Computed values

crystal; space group; system; method; remark; result; expt.
Ba3As2O8; #166; -; rSCAN; -; electron effective mass 0.43 electron masses; -
In2BN2Sb; #156; -; optB88-vdW; -; calculated band gap 0.00 eV; -
C8H10N2O3; #9; pressure: 2 GPa; r²SCAN+D3(BJ); -; "lattice constant a 13.43 Å; lattice constant b 8.071 Å; lattice constant c 7.665 Å; density 1.608 g/cm³; mean distance to the nearest neighbour 1.134 Å; shortest distance from N to its first shell of neighbours 1.028 Å"; C8H10N2O3 (Cc): a = 14.15, b = 9.285, c = 8.108 Å (single crystal, 223 K, single-crystal X-ray diffraction, on the paper's own axes)
YScAu2Cd2; P4/mmm; -3% biaxial strain in the (110) plane; r2SCAN meta-GGA; -; calculated band gap 0.00 eV; -
ZnO; F-43m; +3.38% shear strain between [110] and [001]; HSE06 hybrid DFT; -; "onset of strong absorption (10 per μm) 2.562 eV; reflectance at 589 nm 15.05 %; refractive index at 589 nm 2.268; extinction coefficient at 589 nm 0.001; refractive index at 193 nm 1.922; extinction coefficient at 193 nm 0.415"; unstrained ZnO (wurtzite, P63mc): refractive index 2.008 (one of two listed values)
Au2PdNi3Ta2; #72; Ibam configuration, 25% heteroatomic pairs; HISS; -; density of states within about 0.4 eV of the Fermi level 0.452 states/eV per atom; -
Cu7Au; P-6m2; -; DFT (PBEsol); -; density of states within about 0.2 eV of the Fermi level 0.339 states/eV per atom; -
Zr2B3; #63; uniaxial strain ε = +1% along [001]; PET-OMAD-S (machine-learned potential); -; "energy relative to the unstrained cell 1.323 meV/atom; uniaxial stress, positive in tension 3.859 GPa"; -
CrRaS2; #129; AFM, alternating (100) planes; SCAN; -; largest spin moment on one atom 3.568 μB; -
Cd3Zn3S2Te4; P3m1; -; PET-OMat-S (machine-learned potential); -; volume 29.5 Å³ per atom; -
FeMn3Nb4; #47; -; r2SCAN meta-GGA; -; magnetic moment 0.15 μB per atom; -
Ce2MnIr4As3; P-4m2; -; PBEsol+SOC; not the ground state; "density of states within about 0.2 eV of the Fermi level 0.949 states/eV per atom; largest spin moment on one atom 2.571 μB; largest orbital moment on one atom, in size 0.074 μB"; -
Rb2GeClBr5; #107; -; TASK; -; calculated smallest direct gap 1.963 eV; -
Ir4ErMg; #216; -; SCAN+rVV10; -; volume 16.2 Å³ per atom; -
VTiCoO4; #8; -; r2SCAN meta-GGA; -; volume 10.3 Å³ per atom; -
Cd2Mg2S2TeSe; #123; -; r²SCAN+D3(BJ); -; formation energy -0.98 eV per atom; -
WTe3; #63; sheared by +3.6% between the [001] and [100] axes; rVV10; -; "density of states within about 0.2 eV of the Fermi level 0.448 states/eV per atom; energy relative to the unstrained cell 5.376 meV/atom; shear stress 1.771 GPa"; -
Fe3MnHf4; #123; pressure: 8 GPa; PET-OMat-S (machine-learned potential); -; volume 14.8 Å³ per atom; -
As4Se2S3; #15; uniaxial strain ε = -1.2% along [100]; revPBE0; -; "calculated smallest direct gap 2.256 eV; median energy of the optical transitions 5.585 eV"; -
Pt3ReY2Si4; #115; +3% (001) biaxial strain; PET-MAD-S 1.6 (machine-learned potential); -; volume 17.5 Å³ per atom; -
Nb3MoSi2; Fmm2; -; DFT (PBEsol); -; density of states within about 0.2 eV of the Fermi level 0.851 states/eV per atom; -
cubic ZrCuF6; #225; -; rev-vdW-DF2; -; magnetic moment 0.12 μB per atom; -
Mn2Cl2BrI; R3m; -0.5% uniaxial strain along [0001]; r²SCAN+rVV10; -; magnetic moment 1.67 μB per atom; -
Sc2PdSb3; P-4m2; -0.75% biaxial strain in the (001) plane; DFT (PBEsol); -; volume 21.8 Å³ per atom; -
NiY5S4; #87; -; MACE-MPA-0 (machine-learned potential); -; lowest optical phonon at the zone centre (negative if imaginary) 94.70 cm⁻¹; -
Ni4Au5; #12; -; mBEEF; doubtful: it includes the strain energy of another functional's geometry; formation energy 0.07 eV per atom; -
In3PAs2; #164; -; GFN1-xTB (tight binding); -; volume 19.5 Å³ per atom; -
Hf3VCo2Ge3; Amm2; -; DFT-LDA; doubtful: it includes the strain energy of another functional's geometry; formation energy -0.67 eV per atom; -
thiourea (CH4N2S); #62; pressure: 4 GPa; vdW-DF; -; calculated band gap 3.06 eV; -
TiIn2RbCl6; #146; +0.75% (0001) biaxial strain; r2SCAN meta-GGA; -; "density of states within about 0.2 eV of the Fermi level 0.497 states/eV per atom; spin polarisation near the Fermi level 100 %; largest spin moment on one atom 0.817 μB"; -
Co7Sn; Fm-3m; -; optB86b-vdW; doubtful: it includes the strain energy of another functional's geometry; formation energy 0.13 eV per atom; -
Al2Sr3O6; #139; -1.2% (100) biaxial strain; LAK; -; hole mass (harmonic mean over directions) 1.106 m_e; -